Benchmark for CaAl2Si2O7(OH)2·H2O (Cmcm)

Volume
- calculated, hybrid DFT (HSE06): 8.91 Å³/atom
- calculated, B3LYP: 9.09 Å³/atom
- calculated, HSE06+D3: 8.7 Å³/atom
- calculated, revTPSS: 8.99 Å³/atom
- calculated, r2SCAN+rVV10: 8.8 Å³/atom
- calculated, optB86b-vdW: 8.97 Å³/atom
- calculated, DFT (LDA): 8.57 Å³/atom
- calculated, DFT (PBE): 9.18 Å³/atom
- calculated, PBE0: 8.9 Å³/atom
- calculated, LAK: 8.95 Å³/atom
- calculated, r2SCAN+D3: 8.79 Å³/atom
- calculated, vdW-DF2: 9.42 Å³/atom
- calculated, AM05: 8.95 Å³/atom
- calculated, DFT (r2SCAN): 8.88 Å³/atom
- expt.: 8.88 Å³/atom (295 K, diffraction)
- expt.: 8.89 Å³/atom (296 K, diffraction)
- expt.: 8.90 Å³/atom (diffraction)

Density
- calculated, DFT (r2SCAN): 3.09 g/cm³
- expt.: 3.09 g/cm³ (lawsonite, specific gravity)

Formation energy
- calculated, vdW-DF3-opt2: -2.522 eV/atom
- calculated, rev-vdW-DF2: -2.486 eV/atom
- calculated, LAK: -2.567 eV/atom
- calculated, HSEsol: -2.552 eV/atom
- calculated, revTPSS: -2.353 eV/atom
- calculated, DFT (PBEsol): -2.447 eV/atom
- calculated, DFT (LDA): -2.717 eV/atom
- calculated, DFT (r2SCAN): -2.564 eV/atom
- calculated, r2SCAN+D3: -2.602 eV/atom
- calculated, DFT (PBE): -2.343 eV/atom
- calculated, PBE0: -2.468 eV/atom
- calculated, vdW-DF2: -2.531 eV/atom
- calculated, optB86b-vdW: -2.496 eV/atom
- calculated, hybrid DFT (HSE06): -2.458 eV/atom
- expt.: -4869.1 kJ/mol for CaAl2Si2O7(OH)2(H2O), or -2.6561 eV/atom (formation enthalpy, lawsonite, 298 K)